First-principles data

r²SCAN run on ThMn5 (Amm2, no. 38) finished: volume = 18 Å³ per atom
PBE run on C1b MnPtSb finished: net moment = 1.3 μB per atom [measured: saturation moment per atom = 1.38 μB]
r2SCAN+rVV10 run on CsAgCl2 (Cmcm) finished: density = 4.47 g/cm³, energy above competing phases = -10 meV/atom, cohesive energy = 3.16 eV/atom
r²SCAN run on Ba5Fe11BO23 (P3, no. 143) finished: density = 4.77 g/cm³, energy above competing phases = 39 meV/atom, cohesive energy = 5.46 eV/atom
r2SCANh run on Rb2BiTaO6 (Fm-3m, no. 225) finished: energy of formation = -2.0 eV per atom
r2SCAN+U run on RbK2CrO4 (I-42m, no. 121) finished: computed band gap = 0.7 eV
r2SCAN+U run on NiCoGeO4 (Imma, no. 74) finished: density = 5.85 g/cm³
r²SCAN run on TiVH4 (I41/amd) finished: volume = 7 Å³ per atom
r²SCAN run on MnFe2S4 (R3m, no. 160) finished: density = 3.89 g/cm³, cohesive energy = 4.15 eV/atom, states at Fermi level = 0.54 per eV per atom
PBE0 run on orthorhombic barium fluoride finished: computed least direct gap = 9.88 eV, density = 5.36 g/cm³, energy above competing phases = 40 meV/atom [measured: density = 5.409 g/cm³ (orthorhombic); BaF2 (fluorite, Fm-3m): smallest direct gap = 11.0 eV (single crystal, Γ15-Γ1 interband transition, above exciton peak, reflection spectra)]
r²SCAN run on Co2SnGeS6 (P42cm, no. 101) finished: energy of formation = -0.4 eV per atom
r2SCANh run on Rb2Sr2Te2O9 (P-3m1, no. 164) finished: computed least direct gap = 1.39 eV, computed band gap with spin-orbit coupling = 1.33 eV, density = 5.64 g/cm³, energy above competing phases = 45 meV/atom
PBE run on Sr2CuFe2N3 (C2/c, no. 15) finished: density = 5.36 g/cm³, energy above competing phases = 26 meV/atom, cohesive energy = 4.53 eV/atom, states at Fermi level = 0.25 per eV per atom
r²SCAN run on Ra5SbSe4 (C2/m, no. 12) finished: energy of formation = -2.0 eV per atom
PBEsol run on MnBO3 (Pnma, no. 62) finished: density = 4.22 g/cm³, states at Fermi level = 0.37 per eV per atom
rev-vdW-DF2 run on OsN2Br2 (Immm, no. 71) finished: density = 6.06 g/cm³, energy above competing phases = -19 meV/atom
r2SCAN+rVV10 with independent particles and G0W0's gap run on LiGaS2 (Pna21), gap: G0W0, wavelength: 589, thickness: 500 finished: spread of the onset of absorption between polarisations = 0.18 eV, absorption coefficient at 589 nm = 0.00 per μm, electronic permittivity by independent particles = 4.38, Abbe number = 27.4
PBE run on FeSnF6 (R-3, no. 148) finished: largest atomic moment = 3.45 μB, magnetisation = 0.38 T, size of the spin polarisation at Fermi level = 92 %, lead of parallel spins over the best other order = 6 meV per magnetic atom
r2SCAN+U+rVV10 run on Mn5ZrSi8O24 (P4/nbm, no. 125) finished: density = 3.99 g/cm³, energy above competing phases = 23 meV/atom
r²SCAN run on Sc7Cu2Te2 (Imm2) finished: energy of formation = -0.6 eV per atom
r2SCAN+U run on Ba6Mn2PdTe3O18 (P-3m1, no. 164) finished: density = 6.54 g/cm³, energy above competing phases = 44 meV/atom
r²SCAN run on Ag3F8 (P-1, no. 2), species: F2 finished: mean energy to give off all its F2 = 3.36 eV per molecule, mass that it can give off as F2 = 32.0 %
r2SCAN+U run on α-vanadium pentoxide (Pmmn, no. 59) finished: density = 3.38 g/cm³, energy above competing phases = 8 meV/atom [measured: density = 3.36 g/cm³ (orthorhombic)]
r2SCAN+rVV10 run on Na5TlSe4 (I222, no. 23) finished: energy of formation = -1.0 eV per atom